Calculated properties

When ScBiO3 (Cc) (-3% (001) biaxial strain) is calculated with PET-OMAD-S (machine-learned potential), the atomic volume is 12.9 Å3/atom. Experimentally, unstrained ScBiO3 (C2) has a volume of 13.73 Å³/atom (diffraction).

When trigonal Cs3Bi2Br9 (-1.5% (0001) biaxial strain) is calculated with PET-OMat-S (machine-learned potential), the atomic volume is 41.5 Å3/atom. When unstrained Cs3Bi2Br9 (P-3m1) is measured, the volume is 38.79 Å³/atom (diffraction).

When α-CdSO4 (Pmn21) is calculated with DFT (r2SCAN), the lattice parameter a is 6.595 Å, the cell length b is 4.705 Å, the cell parameter along the c axis is 4.734 Å, the ρ_calc is 4.714 g/cm3, the average nearest-neighbor distance ⟨dNN⟩ is 1.604 Å and the minimum distance from S to its nearest neighbors is 1.469 Å. Measurements on it find a = 6.558, b = 4.698, c = 4.719 Å (diffraction, on the paper's own axes) and a density of 4.69 g/cm³ (orthorhombic, 298 K).

We ran DFT (PBEsol) on Zr2AlB6 (R-3m) and found that its atomic volume is 9.6 Å3/atom.

We ran hybrid DFT (HSE06) on CaWO4 (I41/a) (under 6 GPa pressure) and found that its relative volume change is -6.420 %.

We ran hybrid DFT (HSE06) on Cd3HgZn2Te6 (P3m1) (remark: without LO-TO splitting) and found that its top zone-centre optical mode is 188 cm-1.

We ran PET-OMAD-S (machine-learned potential) on Ga2AlNP2 (I-4m2) and found that its lowest q = 0 optical phonon frequency ν_opt (minus sign if imaginary) is 108.3 cm-1.

We ran HSEsol on Pb3SnSe3Te (R3m) (remark: doubtful) and found that its reciprocal of the direction-averaged inverse hole effective mass is 0.087 m_0.

We ran DFT (r2SCAN) on Mg2CdO3 (Immm) and found that its ρ_calc is 4.757 g/cm3, its average nearest-neighbor distance ⟨dNN⟩ is 1.959 Å and its lattice parameter a is 3.001 Å.

We ran HISS on Ti2CN (Pmmn) and found that its calculated E_gap is 0.00 eV.

We ran DFT (LDA) on ordered Mg0.25Cd0.75S (P3m1) (uniaxial strain ε = -1.5% along [0001]) and found that its strain-induced change in total energy is 1.168 meV per atom and its σ_uniaxial (tensile > 0) is -0.954 GPa.

We ran DFT (PBEsol) on MgAs2 (Pna21) and found that its static dielectric constant κ is 11.2.

When Hf2Ti2Ru (R-3m) is calculated with DFT (PBEsol), the lowest q = 0 optical phonon frequency ν_opt (minus sign if imaginary) is 118.8 cm-1.

When MgAl2GeO6 (R3) is calculated with DFT (r2SCAN), the reciprocal of the direction-averaged inverse hole effective mass is 2.158 m_0.

We ran SevenNet-0 (machine-learned potential) on Ag2InBO4 (I-4) and found that its lowest q = 0 optical phonon frequency ν_opt (minus sign if imaginary) is 43.14 cm-1.

When TaMo5 (C2/m) is calculated with DFT (r2SCAN), the EPC constant λ is 0.295 and the electronic mean free path ℓ at 300 K is 16.17 nm.

We ran N12 on AgTlS (P-6m2) and found that its Hill shear modulus is 11.88 GPa, its Hill-averaged Young's modulus is 32.58 GPa, its VRH Poisson's ratio is 0.371, its longitudinal wave speed cL in a polycrystal is 2.699 km/s, its isotropic aggregate VS is 1.223 km/s and its Debye temperature ΘD from the average sound velocity is 142.3 K.

We ran DFT (PBEsol) on ordered Hg0.5Zn0.5S0.25Te0.75 (Pm) (under 4 GPa pressure) and found that its atomic volume is 26.7 Å3/atom.

When ordered Mg0.25Hg0.25Zn0.5Te0.75Se0.25 (Cm) is calculated with DFT (r2SCAN), the static dielectric constant κ is 11.8.

When ordered PbSnSe0.5STe0.5 (Pmmm) is calculated with MACE-MPA-0 (machine-learned potential), the ΔEf is -0.42 eV/atom.

We ran r²SCAN+SOC on Y2O3 (Pbcn) and found that its calculated direct band gap is 4.893 eV. As measured, Y2O3 (Ia-3) has a band gap of 5.6 eV (approximate value).

We ran vdW-DF-cx on Ruddlesden-Popper Sr2TiO4 (under +3.6% shear between [110] and [001]) and found that its strain-induced change in total energy is 3.904 meV per atom and its stress in shear is 2.565 GPa.

When SrCuSi (P63/mmc) is calculated with r²SCAN+D3(BJ)-ATM, the atomic volume is 22.3 Å3/atom.

When Nb3VO10 (Pm) is calculated with SCAN+rVV10, the atomic volume is 12.0 Å3/atom.

We ran DFT (LDA) on Hf2Nb2VN5 (P3m1) and found that its electronic DOS in a window of about ±0.2 eV centered on the Fermi energy is 0.363 states/eV per atom.

When ordered MgZn0.5Cd0.5In (P-4m2) is calculated with PET-OMat-S (machine-learned potential), the maximum zone-centre vibrational frequency of the computational cell is 199.5 cm-1.

We ran GFN1-xTB (tight binding) on Si3Ge2Sn (I-4m2) and found that its c44 is 37.42 GPa, its VRH Poisson's ratio is 0.312, its Vickers hardness predicted by an empirical model is 5.047 GPa, its longitudinal wave speed cL in a polycrystal is 5.524 km/s, its isotropic aggregate VS is 2.889 km/s and its Debye temperature ΘD from the average sound velocity is 333.3 K.

When TaNi6Sn (P4/mmm) is calculated with DFT (LDA), the electronic DOS in a window of about ±0.2 eV centered on the Fermi energy is 0.581 states/eV per atom.

We ran HISS on Zr3N2 (R-3m) (remark: doubtful: the average over energy may be far from the value at the Fermi level itself, and can even change the other way) and found that its electronic DOS in a window of about ±0.2 eV centered on the Fermi energy is 0.242 states/eV per atom.

We ran LDA (VWN) on Sr4N2HI (R-3m) (remark: doubtful) and found that its reciprocal of the direction-averaged inverse hole effective mass is 3.725 m_0.

We ran SCAN0 on InGa2P2As (I-4m2) (+2.4% (001) biaxial strain) and found that its calculated direct band gap is 1.990 eV.

When InVO4 (Cmcm) is calculated with PET-OMat-S+D3(BJ) (machine-learned potential), the atomic volume is 14.0 Å3/atom. In the lab, it shows a volume of 13.53 Å³/atom (diffraction).